Computed values

According to B3LYP+SOC, Ag8SF6 in R-3 has a computed smallest direct gap of 1.618 eV.
According to PET-MAD-S 1.6+D3(BJ) (machine-learned potential), ordered CaS₀.₇₅Se₀.₂₅ in Pm3̄m, #221 has a volume of 23.5 Å³/atom.
According to r²SCAN+D3(BJ), MoCu₂Br₆ in R3̄, #148 (biaxially strained by +1.2% in the (0001) plane) has a strain normal to the (0001) plane of -0.547 %.
At the DFT-HSE06 level, TaSc₂LiO₆ in R3, #146 shows an energy of formation of -3.24 eV/atom.
In experiments on MoO3 (orthorhombic alpha-MoO3, Pnma), the smallest direct gap is 3.2 eV (nanostructure, diffuse reflectance spectroscopy). According to DFT-r2SCAN, molybdic anhydride in P6₃, #173 (biaxially strained by +1.2% in the (101̄0) plane) has a computed smallest direct gap of 2.942 eV.
According to HSE12s, AlPtNb₆ in Pm3̄, #200 has a volume of 17.1 Å³/atom.
According to DFT-r2SCAN, In4AuSb5 in Imm2 has a volume of 33.9 Å³/atom.
According to DFT-HSE06, BaIrRhP2 in I-4m2 has a computed band gap of 0.00 eV.
At the DFT-HSE06 level, ScCaKF₆ in P6̄, #174 (remark: doubtful) shows a mean electron mass of 7.56 m_e.
At the N12 level, CuBC4N4 in P-43m shows a static permittivity of 3.1.
At the DFT-PBEsol level, GaInAsSb in I2₁2₁2₁, #24 shows an energy of formation of -0.15 eV/atom.
According to MVS, ZnCd₂Mg₂Se₅ in I4̄m2, #119 has a mean electron mass of 0.20 m_e.
According to DFT-r2SCAN, Sc₂O in I4₁/amd, #141 has a lattice constant a of 4.370 Å, a lattice constant c of 9.744 Å, a density of 3.781 g/cm³ and a mean distance to the nearest neighbour of 2.192 Å.
At the DFT-r2SCAN level, Zn₄CdSe₂Te₃ in R3m, #160 (remark: without LO-TO splitting) shows a top optical phonon of 229 cm-1.
Measurements on ZnO (P63mc) find a thermal conductivity of 54 W/(m K) (hexagonal, 300 K, mean over crystal axes), a thermal conductivity of 60 W/(m K) (wurtzite, in the basal plane) and a thermal conductivity of 54 W/(m K) (single crystal, along c, 300 K). According to PET-MAD-S 1.6 (machine-learned potential), B4 zinc monoxide has a mean lattice thermal conductivity at 300 K of 52.88 W/(m K), a lattice thermal conductivity across the c axis at 300 K of 48.19 W/(m K), a lattice thermal conductivity along the c axis at 300 K of 62.27 W/(m K) and a mean lattice thermal conductivity at 300 K with a single isotope of each element of 59.36 W/(m K).
At the DFT-HSE06 level, WPdP₂ in P6₃/mmc, #194 (with the lattice vectors of NiWP₂) shows a computed band gap of 0.00 eV.